beta-NaN3, at 2.5 GPa
functional: PBEsol+D3(BJ)
CBM effective mass: 1.39 m_0

3C-SiC (F-43m, cubic), +0.5% biaxial strain in the (001) plane
functional: PBE+D3(BJ)
remark: doubtful: the result may have an error that comes from the set-up or the analysis
CBM effective mass: 0.29 m_0
measured: unstrained SiC (zincblende, F-43m): electron mass = 0.31 m_e

GaB2N2P (P3m1, trigonal)
functional: r2SCAN
CBM effective mass: 0.41 m_0

Ruddlesden-Popper Ba2SnO4 (I4/mmm), -0.8% uniaxial strain along [001]
functional: PBEsol
CBM effective mass: 0.39 m_0

NaCl-type LiI, +1.5% biaxial strain in the (001) plane, other dimensions held
functional: mBJ
remark: doubtful
CBM effective mass: 0.56 m_0

InAl2P3 (P3m1, trigonal)
functional: PBEsol+D3(BJ)
CBM effective mass: 0.34 m_0

chalcopyrite-type LiPN2, +1% uniaxial strain along [100]
functional: PBE
CBM effective mass: 0.46 m_0

HfPtSi (F-43m, cubic)
functional: AM05+SOC
CBM effective mass: 0.99 m_0

stishovite (SiO2) (P42/mnm)
functional: LDA
CBM effective mass: 0.47 m_0
measured: SiO2 (amorphous): electron mass = 0.5 m_e (film, tunnelling effective mass, thermally grown thin oxide, Fowler-Nordheim tunnelling)

B3 BeS, +0.8% uniaxial strain along [111]
functional: LDA
CBM effective mass: 0.36 m_0

K2Te (Fm-3m, cubic), +1% uniaxial strain along [001]
functional: WC
CBM effective mass: 0.29 m_0

B4PAsSb2 (I-42m, tetragonal)
functional: WC
CBM effective mass: 0.29 m_0

gamma-CuI (F-43m, cubic)
functional: PBEsol
CBM effective mass: 0.14 m_0
measured: electron mass = 0.3 m_e (quoted handbook value)

antifluorite Li2Se (Fm-3m, cubic), at 4 GPa
functional: WC
CBM effective mass: 0.35 m_0

Rb2Sb2Al2O7 (P-3m1)
functional: PBEsol
CBM effective mass: 0.72 m_0

YScAl2N4 (R-3m)
functional: PBE
CBM effective mass: 0.33 m_0